Within DFT (PBEsol), Fe4RuPd in Cmmm (periodic 1/1 multilayer) is found to have a net spin moment of 1.9 μB/atom.
Ni2Fe in P-6m2 was studied in DFT (PBE), where its net spin moment equals 1.3 μB/atom. Experimentally, Ni2Fe (alloy, Fm-3m) has a saturation moment per atom of 1.444 μB (2 K, SQUID).
PtMnTe2 in Pmma was studied in DFT (PBE), where its net spin moment equals 0.8 μB/atom.
Within DFT (PBEsol), MnCoCuAl in P4mm (remark: not the ground state) is found to have a net spin moment of 1.1 μB/atom.
An ultrathin sheet of CoCl2 (cobalt chloride) was studied in DFT (LDA), where its net spin moment equals 1.0 μB/atom.
An ultrathin sheet of VTe2 (vanadium ditelluride) (180°-twisted bilayer with Te directly above non-interfacial Te) was studied in PBE+D3(BJ), where its net spin moment equals 0.3 μB/atom.
Within DFT (PBEsol), HfCrCN in P3m1 (remark: not the ground state) is found to have a net spin moment of 0.4 μB/atom.
NiV6Si in Pm-3 (periodic 1/1 multilayer) was studied in DFT (PBEsol), where its net spin moment equals 0.1 μB/atom.
Within PBE+D3(BJ), an ultrathin sheet of VS2 (vanadium disulfide) (double layer, interlayer rotation 180°, S at the V top site) is found to have a net spin moment of 0.3 μB/atom.
Within DFT (LDA), Cu3NiIr2Co2 in P2 (periodic 1/1 multilayer) is found to have a net spin moment of 0.5 μB/atom.
Within RPBE, YLaGd2O6 in P3m1 (periodic 1/1 multilayer) is found to have a net spin moment of 1.4 μB/atom.
An ultrathin sheet of VSSe (double layer, interlayer rotation 180°, Se at the V top site) was studied in rSCAN, where its net spin moment equals 0.3 μB/atom.
GdScO3 (gadolinium scandate) in P-3m1 (periodic 2/2 multilayer) was studied in B3LYP+D3(BJ)-ATM, where its net spin moment equals 1.4 μB/atom.
Cu3PtNiIr in P3m1 (periodic 1/1 multilayer) was studied in AM05, where its net spin moment equals 0.2 μB/atom.
Co2NiCu in P2/m was studied in DFT (LDA), where its net spin moment equals 0.9 μB/atom.
Within MS2, CoFe2Mn in Pmmm is found to have a net spin moment of 2.0 μB/atom.